| formula | symmetry | case | experiment | method | remark | result |
|---|---|---|---|---|---|---|
| Al5PAs3Sb | Imm2 | on the lattice of Ga5PAs3Sb | - | r2SCAN meta-GGA | - | incompressibility 77 GPa |
| Zn2Ba2PSbO | Cm, No. 8 | cell parameters taken from Ba2Zn2PAsO | - | r2SCAN meta-GGA | - | reciprocal of the direction-averaged inverse hole effective mass 0.264 m_0 |
| Zn7Cu | Fmmm | - | - | DFT-LDA | - | electronic density of states near the Fermi level (within about 0.2 eV) 0.303 states/eV per atom |
| AuZrF6 | Fm-3m, No. 225 | - | - | SOGGA | - | cell volume per atom 19.0 A^3/atom |
| ordered In0.5Ga0.5Sb0.75As0.25 | R3m, No. 160 | - | - | vdW-DF-C09 | - | formation energy per atom -0.07 eV atom⁻¹ |
| LiKCsSb | P21/m, No. 11 | - | - | PET-MAD-S 1.6+D3(BJ) (machine-learned potential) | - | cell volume per atom 37.6 A^3/atom |
| SiC | P3m1 | +0.75% shear strain between [11-20] and [0001] | unstrained SiC (alpha, wurtzite, P63mc): electron mass 0.6 m_e (300 K) | DFT (PBEsol) | doubtful | electron effective mass m* 0.35 m_0 |
| C4H5N3O5 | P-1 | -3.6% biaxial strain in the (001) plane | unstrained C4H5N3O5 (P-1): volume 9.84 Å³/atom (170 K, diffraction) | r²SCAN+D3(BJ) | - | cell volume per atom 9.2 A^3/atom |
| Ruddlesden–Popper Ti2Sr3O7 | - | ε_biax = -0.75% in the (100) plane | unstrained Ti2Sr3O7 (I4/mmm): a = 3.899, c = 20.31 Å (X-ray and neutron powder diffraction) | HSE06 hybrid DFT | - | unit-cell parameter c 20.17 Å; density 5.122 g/cm3; average nearest-neighbor distance ⟨dNN⟩ 2.095 Å; shortest Sr–neighbor distance in the first coordination shell 2.462 Å; maximum distance from Sr to its first-shell neighbors 2.757 Å; out-of-plane strain normal to (100) 0.465 % |
| Ca2ZnSO6 | R-3 | - | - | HSE06 hybrid DFT | - | lowest ω_opt(Γ) (< 0 if imaginary) 91.76 1/cm |
| Ba4PBiSe | I4mm, No. 107 | - | - | TASK | - | theoretical minimum direct band gap 1.585 eV |
| C15 Ni2La | - | - | - | DFT (PBEsol) | - | electronic density of states near the Fermi level (within about 0.2 eV) 0.597 states/eV per atom; G_VRH 35.15 GPa; Young's modulus E in the Hill approximation 95.91 GPa; C11 157.1 GPa; C12 97.92 GPa; C44 39.45 GPa |
| Ba2TeSe2 | I4/mmm, No. 139 | - | - | SG4 | - | reciprocal of the direction-averaged inverse hole effective mass 0.539 m_0; median energy of optical transitions 3.872 eV |
| SnSeO | P31, No. 144 | - | - | r2SCAN meta-GGA | - | C13 16.48 GPa; C33 49.30 GPa; C44 15.62 GPa; polycrystalline Poisson's ratio ν (Hill average) 0.293; vL (polycrystal) 2.818 km s⁻¹; transverse sound velocity vt of the polycrystalline aggregate 1.525 km s⁻¹ |
| SnSi4C | P3m1, No. 156 | ε_biax = -3% in the (0001) plane | - | HSE06 hybrid DFT | - | electronic density of states near the Fermi level (within about 0.4 eV) 0.197 states/eV per atom |
| BaLaTi2O6 | P4/mmm | - | - | BLYP | - | electronic density of states near the Fermi level (within about 0.2 eV) 0.278 states/eV per atom |